First-principles data

PBE0 gives Ca$_{12}$O$_{32}$V$_7$W [P1] a calculated bandgap energy of 3.07 eV. r2SCAN+rVV10 gives the La$_5$O$_2$Zn$_2$ (011) surface [Ima2] a specific surface energy of 0.97 J m⁻². r2SCAN+rVV10 gives RhRu11O48 [C2] a ρ of 3.83 g/cm3, a decomposition energy ΔE$_d$ (compound minus competing phases) of 146 meV per atom and a cohesive energy of 4.22 eV per atom. r2SCAN meta-GGA predicts that the As$_{16}$Be$_8$Sn$_7$Ti (102) surface [I$\bar{4}$] (remark: may be polar) has a specific surface energy of 0.89 J m⁻². r2SCAN meta-GGA predicts that β-anhydrous magnesium sulfate has a formation energy from the elements of -2.12 eV per atom. Experiment gives it a formation enthalpy of -1290 kJ/mol, or -2.22 eV/atom (powder, 298.15 K, HCl solution calorimetry by Ko and Daut). r2SCAN meta-GGA predicts that CoLiSiTi [F$\bar{4}$3m] has a calculated bandgap energy of 1.52 eV. r2SCAN meta-GGA gives Al$_2$Hf$_5$N$_3$ [R$\bar{3}$m] a Wulff shape elongation of 1.26, a flatness of the Wulff polyhedron of 1, a fractional area of the dominant set of symmetry-equivalent faces on the Wulff polyhedron of 36 %, a weighted surface energy γ̄ (Wulff shape) of 1.94 J m⁻², a 5 nm particle formation energy of -1.083 eV per atom and an equilibrium morphology sphericity of 0.93. HSE06 hybrid DFT gives AgGaTe$_3$Zn [Cm] a net magnetization of 0.00 Bohr magnetons per atom. r2SCAN+rVV10 predicts that a neutral Se vacancy in In2Se5 [C2/m] has a net magnetic moment of the vacancy supercell relative to the pristine supercell of 0.00 μB. r2SCAN meta-GGA predicts that As$_4$Hf$_3$Ni$_4$ [Immm] has a ρ of 10.84 g/cm3, a decomposition energy ΔE$_d$ (compound minus competing phases) of 73 meV per atom, a cohesive energy of 5.19 eV per atom and a total density of states (TDOS) at E$_F$ of 0.40 per eV per atom. r2SCAN+rVV10 gives As$_3$Cd$_2$Ge$_2$Sb [C2] a ρ of 5.64 g/cm3, a decomposition energy ΔE$_d$ (compound minus competing phases) of 27 meV per atom and a cohesive energy of 2.93 eV per atom. HSE06 hybrid DFT gives AuSe$_2$Sn$_3$ [P4/nmm] a calculated bandgap energy of 0.00 eV.